Simulation summary

Formula; Space group; Case; Theory; Average volume per atom [A^3/atom]; experimental value
monoclinic ordered TiCl1.5I1.5; Pm; uniaxial strain ε = +2.25% along [010]; PBE+D3(BJ); 30; -
MgHgTe10; C2/m; -; PBE+D3(BJ); 32; -
orthorhombic In2Ga3AlSb6; Pmm2; biaxial ε_∥ = -1.2%, (100) plane; PBEsol; 30; -
trigonal Mo2ReS6; P3m1; biaxial ε_∥ = +1.5%, (0001) plane; PBE+D3(BJ); 17; -
tetragonal ZrNF; P42/mmc; -; SevenNet-0 (machine-learned potential); 12; -
cubic Cu2O; Pn-3m; biaxial ε_∥ = +2.4%, (001) plane; AM05; 13; unstrained Cu2O (Pn-3m): volume 12.97 Å³/atom (diffraction)
orthorhombic PdAuSn8; C222; uniaxial strain ε = -0.8% along [010]; PBEsol; 24; -
tetragonal ordered Zr0.5Ti0.5O2; P-4m2; -; LDA; 10; -